According to DFT (r2SCAN), Sn substituting for In (site 2 of 2) in Y9In3N2 [P-3m1] (1 in 6) has a lattice parameter along the a axis of 6.836 Å, a unit-cell edge length c of 8.392 Å, a ⟨d⟩ from the doped site to its 12 NNs of 3.421 Å and a relative change in volume per atom of -0.179 %.
According to DSH, As4O2SeS3 [Cm] has a calculated band-gap energy of 1.95 eV.
At the hybrid DFT (HSE06) level, the (100) surface of Nb2Te3 [C2/m] (12.4 Å film) shows a near-Fermi-level density of states (DOS, window half-width ≈ 0.2 eV) of 0.293 states/eV per atom.
At the DFT (r2SCAN) level, Mn-site Cr (Cr_Mn) in MnBi2PdO6 [R3, no. 146] (sublattice concentration 1/4) (remark: not the ground state; doubtful: the run may have ended in a false, metastable or unconverged electronic or spin state) shows a lattice parameter along the a axis of 5.634 Å, a unit-cell edge length c of 13.76 Å, a ⟨d⟩ from the doped site to its 6 NNs of 1.962 Å and a relative change in volume per atom of -0.432 %.
At the HSE12s level, InAlCr2Se6 [Cm, no. 8] shows a calculated band-gap energy of 0.98 eV.
At the DFT (LDA) level, a neutral missing Se atom (V_Se) in Sb2S2Se [C2/m, no. 12] (relative to the pure elements, supercell of 30 atoms) (remark: doubtful: it includes the strain energy of another functional's geometry) shows an energy of formation of 1.84 eV.
At the r²SCAN+D3(BJ) level, a 2D form of Pt2SnTiSe8 [Cm, no. 8] (3 layers thick) shows a cleaving energy of 0.37 J/m2.
At the DFT-PBEsol level, Ge-site Au (Au_Ge) in Ti5Ge3 [P63/mcm, no. 193] (sublattice concentration 1/12) shows a substitution energy of 1.39 eV.
At the optB86b-vdW level, Ca-site Pt (Pt_Ca) in ilmenite-type calcium metastannate (sublattice concentration 1/6) shows a calculated E_LUMO − E_HOMO of 0.676 eV.
According to DFT (LDA), the (100) surface of VNiGe [P21/m] (10.9 Å film) (remark: doubtful: it includes the strain energy of another functional's geometry) has an E_surf of 2.02 J/m2.
According to rVV10, a 2D form of AlSiTe [R-3m, no. 166] (2 layers thick) has a calculated lowest direct band-gap energy E_dir of 1.324 eV.
According to PET-OMat-S (machine-learned potential), Sn2Fe5Mn [Amm2, no. 38] has a ΔHf of 0.04 eV/atom.
At the TM level, the (001) surface of HfB12 [Fm-3m] (11.0 Å film) shows an E_surf of 4.11 J/m2.
At the GFN1-xTB (tight binding) level, Ti-site Nb (Nb_Ti) in Ti3Se4 [P63/m, no. 176] (sublattice concentration 1/12) shows a near-Fermi-level density of states (DOS, window half-width ≈ 0.4 eV) of 2.732 states/eV per atom.
According to DFT (r2SCAN), the (100) LiKS surface [P4/nmm, no. 129] (17.1 Å slab) has an E_surf of 0.48 J/m2.
According to SG4, the (110) TaHfC2 surface [P4/nmm, no. 129] (11.3 Å slab) has a calculated band-gap energy of 0.00 eV.
At the hybrid DFT (HSE06) level, the (001) surface of LuB12 [Fm-3m] (11.1 Å film) shows a near-Fermi-level density of states (DOS, window half-width ≈ 0.2 eV) of 0.136 states/eV per atom.
According to DFT-PBEsol, a (010)-oriented surface of zirconium(IV) telluride (ZrTe2) [C2/m, no. 12] (3.9 Å slab) has an E_surf of 0.56 J/m2.
According to WC, the (100) Al8Rh surface [I4/mmm, no. 139] (8.4 Å slab) has a vacuum work function of 3.77 eV.
According to hybrid DFT (HSE06), the (010) surface of Cs3IrF6 [C2/m] (6.4 Å film) has a calculated lowest direct band-gap energy E_dir of 3.139 eV.
According to DFT-PBEsol, the (10-10) AlYMg surface [P-62m, no. 189] (6.3 Å slab) has a vacuum work function of 3.07 eV.
At the mBEEF level, the (001) Zn6Au2Pd surface [C2/m, no. 12] (7.8 Å slab) shows a calculated band-gap energy of 0.00 eV.
According to AM05, a (001) surface slab of Mn6MoTi5 (roughly 12 Å in thickness, a {110} face of the cubic parent, outermost titanium substituted with hafnium) has a near-Fermi-level density of states (DOS, window half-width ≈ 0.2 eV) of 1.016 states/eV per atom, a spin polarization P close to the Fermi level of -22.66 % and a largest local magnetic moment (spin contribution) of 1.451 Bohr magnetons.
According to DD-r²SCANH+SOC, Pt substituting for Zn in Zn2PN3 [Cmc21] (1 in 12) has a calculated width of the largest electronic gap close to EF of 2.431 eV and a calculated E_LUMO − E_HOMO of 2.431 eV. In experiments on undoped Zn2PN3 (Cmc21), the band gap is 4.2 eV (powder, N K-edge X-ray emission and absorption spectroscopy).
At the r²SCAN+SOC level, the (110) SnAu2Mg surface [Fm-3m, no. 225] (9.5 Å slab) (remark: doubtful: it includes the strain energy of another functional's geometry) shows an E_surf of 0.56 J/m2.
According to hybrid DFT (HSE06), the (11-20) CrLiSe2 surface [R-3m, no. 166] (11.0 Å slab) has a VBM depth below vacuum of 5.45 eV.
According to r²SCAN+rVV10, Nb-site Rh (Rh_Nb) in delta′-niobium(III) nitride [P63/mmc, no. 194] (sublattice concentration 1/18) (remark: doubtful: it includes the strain energy of another functional's geometry) has a substitution energy of 4.02 eV.
At the PBEsol+DMFT level, the (001) Sn2Ni8Sb surface [Immm, no. 71] (5.5 Å slab) shows a long-time d-shell moment in the paramagnet (maximum over sites) of 0.207 Bohr magnetons, a largest instantaneous d-shell magnetic moment of 0.975 Bohr magnetons and a quasiparticle mass renormalization of 1.784.
At the r²SCAN+rVV10 level, a neutral As interstitial in Al6P4AsSb [Pm] (48-atom cell, from the pure elements) (remark: doubtful: it includes the strain energy of another functional's geometry) shows an energy of formation of 3.21 eV.
At the vdW-DF3-opt2 level, the (100) AlGa4N3P2 surface [C2, no. 5] (7.7 Å slab) (remark: doubtful: the cells may differ in a second way, such as a distortion that only some of them made, so their differences needn't come from the stated change) shows a conduction band minimum below the vacuum level of 4.95 eV.
At the MACE-MPA-0 (machine-learned potential) level, the (100) NiLaBN surface [P4/nmm, no. 129] (5.6 Å slab) shows an E_surf of 1.47 J/m2.
According to hybrid DFT (HSE06), a neutral missing S atom (V_S) in a sheet of Ga2TeS (48 atoms per supercell) (remark: doubtful) has a conduction band minimum below the vacuum level of 3.91 eV.